According to r2SCAN shifted to the HSE06 gap + spin-orbit coupling, rhombohedral NaBiSe2 in R-3m has a RI at 589 nm (polarization ⊥ c) of 4.12 and a n (E ∥ c, λ = 589 nm) of 3.62.
At the r2SCAN shifted to the HSE06 gap level, GaO in Imm2 shows a refractive index na at 589 nm of 2.03, a refractive index along the b axis at 589 nm of 2.18 and a n (E ∥ c, λ = 589 nm) of 1.92.
According to r2SCAN+rVV10 shifted to the HSE06 gap, orthorhombic SnBrCl in Pnma has a refractive index na at 589 nm of 2.37, a refractive index along the b axis at 589 nm of 2.54 and a n (E ∥ c, λ = 589 nm) of 2.40.
According to r2SCAN+U shifted to the HSE06 gap, orthorhombic Ba2Fe6O11 in Pnnm has a refractive index na at 589 nm of 2.11, a refractive index along the b axis at 589 nm of 2.10 and a n (E ∥ c, λ = 589 nm) of 2.12.
At the r2SCAN+rVV10 shifted to the HSE06 gap level, trigonal KNaReCl6 in P-31c shows a RI at 589 nm (polarization ⊥ c) of 1.81 and a n (E ∥ c, λ = 589 nm) of 1.80.
At the r2SCAN shifted to the HSE06 gap + spin-orbit coupling level, orthorhombic GaPoCl in Pnnm shows a refractive index na at 589 nm of 3.18, a refractive index along the b axis at 589 nm of 2.69 and a n (E ∥ c, λ = 589 nm) of 3.80.
At the r2SCAN+rVV10 shifted to the HSE06 gap level, rhombohedral PbBi2Po2S2 in R-3m shows a RI at 589 nm (polarization ⊥ c) of 6.42 and a n (E ∥ c, λ = 589 nm) of 5.42.
According to r2SCAN shifted to the HSE06 gap, rhombohedral Li2Ba2PuO6 in R-3m has a RI at 589 nm (polarization ⊥ c) of 2.01 and a n (E ∥ c, λ = 589 nm) of 2.05.
According to r2SCAN shifted to the HSE06 gap, Bi3B6O14 in P1 has a 589 nm refractive index along an indicatrix axis inclined at 42° to b of 1.17, a real part of the refractive index at 589 nm with the electric field 40° off the a axis of 1.62 and a principal refractive index at 589 nm (axis inclined 9° to c) of 1.93.
According to r2SCAN+U shifted to the HSE06 gap, monoclinic MgInVO4 in C2/m has a refractive index along a* (λ = 589 nm) of 1.92, a n (E ∥ c, λ = 589 nm) of 1.93 and a refractive index along the b axis at 589 nm of 2.05.
According to r2SCAN shifted to the HSE06 gap, trigonal Sr6N3BrF2 in P-3m1 has a RI at 589 nm (polarization ⊥ c) of 2.21 and a n (E ∥ c, λ = 589 nm) of 2.23.
At the r2SCAN shifted to the HSE06 gap level, orthorhombic CuInHfSe4 in Imma shows a refractive index na at 589 nm of 3.93, a refractive index along the b axis at 589 nm of 3.44 and a n (E ∥ c, λ = 589 nm) of 3.76.
According to r2SCAN shifted to the HSE06 gap, tetragonal La3MoN5 in I4/mcm has a RI at 589 nm (polarization ⊥ c) of 3.22 and a n (E ∥ c, λ = 589 nm) of 3.46.
According to r2SCAN+U shifted to the HSE06 gap, hexagonal Na3SmMn3O3(AsO4)3 in P63/m has a RI at 589 nm (polarization ⊥ c) of 1.84 and a n (E ∥ c, λ = 589 nm) of 1.95.
According to r2SCAN+U+rVV10 shifted to the HSE06 gap, C4H6MnO5 in Pna21 has a refractive index na at 589 nm of 1.62, a refractive index along the b axis at 589 nm of 1.59 and a n (E ∥ c, λ = 589 nm) of 1.58.
According to r2SCAN shifted to the HSE06 gap, tetragonal PbCuF4 in I4/mcm has a RI at 589 nm (polarization ⊥ c) of 1.69 and a n (E ∥ c, λ = 589 nm) of 1.72.
At the r2SCAN shifted to the HSE06 gap level, CsRbHg2F8 in I-4 shows a RI at 589 nm (polarization ⊥ c) of 2.26 and a n (E ∥ c, λ = 589 nm) of 1.52.
According to r2SCAN+rVV10 shifted to the HSE06 gap, C11H16N3O8P in P-1 has a principal refractive index at 589 nm (axis inclined 43° to c) of 1.59, a real part of the refractive index at 589 nm with the electric field 49° off the a axis of 2.00 and a 589 nm refractive index along an indicatrix axis inclined at 42° to b of 2.15.
At the r2SCAN+rVV10 shifted to the HSE06 gap level, orthorhombic Cd4Se3S in Pmn21 shows a refractive index na at 589 nm of 2.64, a refractive index along the b axis at 589 nm of 2.64 and a n (E ∥ c, λ = 589 nm) of 2.68. Experiment gives CdSe0.75S0.25 (alloy, P63mc) a refractive index of 2.38 (film, transmission).
At the r2SCAN+rVV10 shifted to the HSE06 gap level, monoclinic C5H5CuN3O6 in C2/c shows a refractive index at 589 nm nearly parallel to a* of 1.62, a principal refractive index at 589 nm (axis inclined 3° to c) of 1.78 and a refractive index along the b axis at 589 nm of 1.84.
According to r2SCAN+rVV10 shifted to the HSE06 gap, monoclinic Cu2NpBr6 in P21/c has a refractive index along the b axis at 589 nm of 2.14, a principal refractive index at 589 nm (axis inclined 8° to c) of 2.14 and a refractive index at 589 nm nearly parallel to a* of 2.55.
At the r2SCAN+U shifted to the HSE06 gap level, LiCrGe2O6 in C2/c shows a n(589 nm) nearly ⊥ ab of 1.83, a refractive index along the b axis at 589 nm of 1.85 and a real part of the refractive index at 589 nm with the electric field 8° off the a axis of 1.86.
At the r2SCAN+U+rVV10 shifted to the HSE06 gap level, monoclinic nickel formate dihydrate in P21/c shows a principal refractive index at 589 nm (axis inclined 45° to c) of 1.57, a refractive index along the b axis at 589 nm of 1.57 and a real part of the refractive index at 589 nm with the electric field 36° off the a axis of 1.65.
According to r2SCAN+rVV10 shifted to the HSE06 gap, monoclinic GdAt2Br in C2/m has a principal refractive index at 589 nm (axis inclined 46° to c) of 2.10, a refractive index along the b axis at 589 nm of 2.13 and a real part of the refractive index at 589 nm with the electric field 27° off the a axis of 2.21.